Simulation summary

According to r2SCAN+D3(BJ), B4 magnesium selenide has a formation enthalpy of -1.5 eV/atom. In experiments on MgSe (phase not stated), the formation enthalpy is -65.2 kcal/mol (298 K).
According to r²SCAN, YScN2 (P4/mmm, No. 123) (under uniaxial strain of -4.5% in the [100] direction) has a frequency of the lowest Γ-point optical mode (negative values denote imaginary frequencies) of -198.6 1/cm.
At the r²SCAN level, γ-LiV2O5 shows a length of lattice vector a of 7.613 Å, a unit-cell parameter b of 6.559 Å, a unit cell dimension c of 7.499 Å, a ρ_calc of 3.349 g/cm3 and a mean nearest-neighbour distance of 1.732 Å. When it is measured, a = 9.702, b = 3.607, c = 10.664 Å (diffraction, on the paper's own axes).
At the r²SCAN level, ordered GeSe0.5Te0.5 (P4/mmm, No. 123) (at p = 1.5 GPa) shows a length of lattice vector a of 4.073 Å, a unit cell dimension c of 5.759 Å, a ρ_calc of 6.114 g/cm3 and a mean nearest-neighbour distance of 2.879 Å.
At the GGA-PBEsol level, SrPI (I4mm, No. 107) shows a volume of 33 Å3/atom.
According to GGA-PBE, TaSiC2 (P63mc) (at 12 GPa) has a length of lattice vector a of 3.153 Å, a unit cell dimension c of 10.93 Å, a ρ_calc of 8.225 g/cm3, a mean nearest-neighbour distance of 1.931 Å, a d_min(C–first shell) of 1.898 Å and a maximum first-shell C–neighbour separation r_max of 2.135 Å.
According to r²SCAN, ordered Hf0.5Ti0.5O2 (I-4m2, No. 119) (remark: doubtful: it includes the strain energy of another functional's geometry) has a formation enthalpy of -3.6 eV/atom. In experiments on HfTiO4 (orthorhombic alpha-PbO2 type, disordered, Pbcn), the formation enthalpy is -2034 kJ/mol (powder, 298 K, oxide-melt solution calorimetry with tabulated oxide enthalpies).
According to r²SCAN, hcp Re (P63/mmc) (at 10 GPa) has a length of lattice vector a of 2.735 Å, a unit cell dimension c of 4.434 Å, a ρ_calc of 21.54 g/cm3, a mean nearest-neighbour distance of 2.722 Å, a d_min(Re–first shell) of 2.722 Å and a maximum first-shell Re–neighbour separation r_max of 2.735 Å. Measurements on Re (hcp (A3), P63/mmc) at ambient pressure find a = 2.76, c = 4.45 Å (298 K). Measurements on Re (hcp, P63/mmc) at ambient pressure find a density of 21.02 g/cm³ (293 K).
At the SevenNet-0 (machine-learned potential) level, Mn2FeCo9 (P4/mmm, No. 123) shows a bulk modulus of 133 GPa.
According to SevenNet-0+D3(BJ) (machine-learned potential), Cs2CdTe2O6 (R-3m) has a formation enthalpy of -1.4 eV/atom.
According to GGA-PBEsol, NbSiC2 (R3m, No. 160) has a ρ_calc of 4.957 g/cm3, a mean nearest-neighbour distance of 1.954 Å, a length of lattice vector a of 3.185 Å, a unit cell dimension c of 16.58 Å and a ⟨d⟩ from the Nb site to its 4 NNs of 2.073 Å.
According to GGA-PBEsol, CoAgAl2 (P4/mmm, No. 123) (nonmagnetic calculation) has a density of states within about 0.4 eV of the Fermi energy of 0.471 states/eV per atom and a relative energy (reference: run with ferromagnetic initial moments) of 19.31 meV per Co atom.
According to MACE-MPA-0 (machine-learned potential), zincblende gallium phosphide has a volume of 21 Å3/atom. Measurements on it find a volume of 20.24 Å³/atom (diffraction).
At the GGA-PBEsol level, MgAl2 (P-3m1, No. 164) (using the CdAl2 cell parameters) shows a mean nearest-neighbour distance of 2.887 Å and a ⟨d⟩ from the Mg site to its 12 NNs of 2.977 Å.
According to DFT-LDA, a 2D sheet of ordered InTe0.25Se0.5S0.25 has a directionally averaged hole effective mass (harmonic mean) of 0.252 mₑ.
According to GGA-PBEsol, In2GaAlO6 (P-6m2) (+3.6% biaxial strain in the (0001) plane, other dimensions held) has an E(ε) − E(0) of 35.41 meV atom⁻¹ and a mean in-plane stress σ_∥ (positive = tensile) of 13.14 GPa.